{"compound": "orthorhombic B2 Ni1 Y1", "space_group": "Amm2", "system": "+0.75% uniaxial strain along [100]", "method": "HSEsol", "DOS within ~0.2 eV of EF [states/eV per atom]": 0.357, "mean Fermi velocity ⟨vF⟩ [10⁵ m/s]": 3.942, "E_strained − E_unstrained [meV/atom]": 0.457, "uniaxial stress (+ tensile, − compressive) [GPa]": 1.393}
{"compound": "orthorhombic Ca1 Ga1 Sr1 Zn1", "space_group": "Amm2", "method": "DFT (LDA)", "DOS within ~0.2 eV of EF [states/eV per atom]": 0.701, "mean Fermi velocity ⟨vF⟩ [10⁵ m/s]": 3.685}
{"compound": "monoclinic Ge5 S1 Se4", "space_group": "C2/m", "method": "PET-MAD-S 1.6 (machine-learned potential)", "formation energy [eV per atom]": -0.14}
{"compound": "BaSrIn", "space_group": "F-43m", "method": "PET-MAD-S 1.6 (machine-learned potential)", "bulk modulus K [GPa]": 16}
{"compound": "Rb2CuAgZn2Se4", "space_group": "C2/m", "method": "HISS", "bulk modulus K [GPa]": 20}
{"compound": "monoclinic Cd3 S1 Se3 Te1 Zn2", "space_group": "Cm", "method": "DFT-PBEsol", "bulk modulus K [GPa]": 54}
{"compound": "Pb2CdSnSe4", "space_group": "R3m", "method": "SCAN", "remark": "doubtful", "electron effective mass m* [m_e]": 0.15}
{"compound": "orthorhombic Ag2 Ge1 Hg1 S2 Se2", "space_group": "Fmm2", "system": "on the lattice of Ag2HgSnS2Se2", "method": "HSE12s", "calculated Eg [eV]": 0.82}
{"compound": "cubic Hf1 Ta4 Ti1", "space_group": "F4̄3m", "method": "DFT-r2SCAN", "V/N [Å³ per atom]": 19.3}
{"compound": "rhombohedral Al3 Sc2 Zn1", "space_group": "R3̄m", "system": "-0.75% biaxial strain in the (0001) plane", "method": "DFT-PBEsol", "remark": "without LO-TO splitting", "ω_max(Γ) [cm⁻¹]": 467}
{"compound": "orthorhombic Ge1 Mg1 O8 Zn5", "space_group": "Immm", "method": "DFT-r2SCAN", "average bond length from Zn to its 6 closest atoms [Å]": 2.129}
{"compound": "Li2MgHfSe4", "space_group": "P2/m", "method": "DFT-PBEsol", "bulk modulus K [GPa]": 48}
{"compound": "tetragonal Fe4 Hf1 Si3", "space_group": "P4/mmm", "method": "MS2", "calculated Eg^dir [eV]": 0.209}
{"compound": "tetragonal Ga2 La1 Mn2", "space_group": "I4/mmm", "method": "PBEsol+DMFT", "remark": "not the ground state", "maximum long-time d-shell magnetic moment in the paramagnetic phase [μ_B]": 3.587, "max. instantaneous d moment [μ_B]": 3.731}
{"compound": "HfZr2Co3Zn3In3", "space_group": "Imm2", "system": "+1.5% biaxial strain in the (001) plane", "method": "PET-MAD-S 1.6 (machine-learned potential)", "remark": "without LO-TO splitting", "ω_max(Γ) [cm⁻¹]": 227}
{"compound": "triclinic Mg6 O3 S1 Se2", "space_group": "P1", "method": "DFT-r2SCAN", "lowest optical phonon frequency at Γ (imaginary shown as negative) [cm⁻¹]": 73.39, "mean electronic dielectric constant ε∞": 3.966, "long-wavelength refractive index n∞ averaged over polarisation directions": 1.992}
{"compound": "tetragonal SiS2", "space_group": "I-42d", "method": "DFT-r2SCAN", "cell parameter a [Å]": 5.554, "c-axis lattice parameter [Å]": 8.696, "ρ [g/cm^3]": 2.283, "average distance from each atom to its closest neighbor [Å]": 2.138, "d_min(S–first shell) [Å]": 2.138, "maximum first-shell bond length around sulfur [Å]": 2.138, "experimental value": "a = 5.42, c = 8.718 Å (X-ray diffraction); SiS2 (orthorhombic, Ibam): density 2.02 g/cm³"}
{"compound": "CuAu-ordered CuAlSe₂", "method": "MS2", "calculated Eg [eV]": 1.48, "experimental value": "CuAlSe2 (chalcopyrite, I-42d): band gap 2.67 eV (298 K)"}
{"compound": "orthorhombic Be1 Pb2 S3", "space_group": "Immm", "method": "DFT-HSE06", "calculated Eg [eV]": 0.00}
{"compound": "La4RuZn", "space_group": "Cmmm", "method": "DFT-PBEsol", "lowest optical phonon frequency at Γ (imaginary shown as negative) [cm⁻¹]": -36.32}
{"compound": "Rb3ClBr2", "space_group": "P-3m1", "method": "DFT-HSE06", "formation energy [eV per atom]": -1.98}
{"compound": "CsH2I", "space_group": "Pmmn", "method": "PBEsol+D3(BJ)", "remark": "without LO-TO splitting", "ω_max(Γ) [cm⁻¹]": 4058}
{"compound": "NbRu4Zn2Ge", "space_group": "P4/mmm", "method": "PET-OMat-S (machine-learned potential)", "V/N [Å³ per atom]": 14.3}
{"compound": "orthorhombic B2 Cr2 In1", "space_group": "Cmmm", "system": "+4.5% uniaxial strain along [010]", "method": "SevenNet-l3i5 (machine-learned potential)", "lowest optical phonon frequency at Γ (imaginary shown as negative) [cm⁻¹]": 59.06}
{"compound": "Ga2PSb", "space_group": "R3m", "system": "+1.2% biaxial strain in the (0001) plane", "method": "revPBE0+SOC", "V/N [Å³ per atom]": 25.2}
{"compound": "hexagonal Cu1 In3 Sc3 Si2", "space_group": "P6̄2m", "method": "DFT-r2SCAN", "phonon resistivity ρph perpendicular to c at T = 300 K [uOhm cm]": 34.06, "phonon-induced electrical resistivity in the c direction at 300 K [uOhm cm]": 49.49, "λ": 0.420, "300 K electron mean free path [nm]": 5.403}
{"compound": "chalcopyrite AgGaTe₂", "method": "optB88-vdW", "formation energy [eV per atom]": -0.24, "experimental value": "formation enthalpy -140.2 kJ/mol"}
{"compound": "rhombohedral Cd5 S1 Se5 Zn1", "space_group": "R3", "system": "+1% biaxial strain in the (0001) plane", "method": "Stillinger-Weber (force field)", "E_strained − E_unstrained [meV/atom]": 1.924, "average in-plane stress (σxx + σyy)/2 (tensile > 0) [GPa]": 1.162}
{"compound": "trigonal C1 Ge1 Nb1 Zr1", "space_group": "P3̄m1", "method": "WC", "DOS within ~0.2 eV of EF [states/eV per atom]": 0.387}
{"compound": "orthorhombic Ba1 Mn2 Sb2 Sn2 Sr1", "space_group": "Amm2", "method": "HISS", "V/N [Å³ per atom]": 30.3}
{"compound": "orthorhombic Al1 Ga1 In1 Zr1", "space_group": "Pmmm", "method": "DFT-PBEsol", "V/N [Å³ per atom]": 18.6}
{"compound": "hexagonal Ge1 Sn1", "space_group": "P6̄m2", "system": "-3% uniaxial strain along [0001]", "method": "WC", "DOS within ~0.2 eV of EF [states/eV per atom]": 0.058}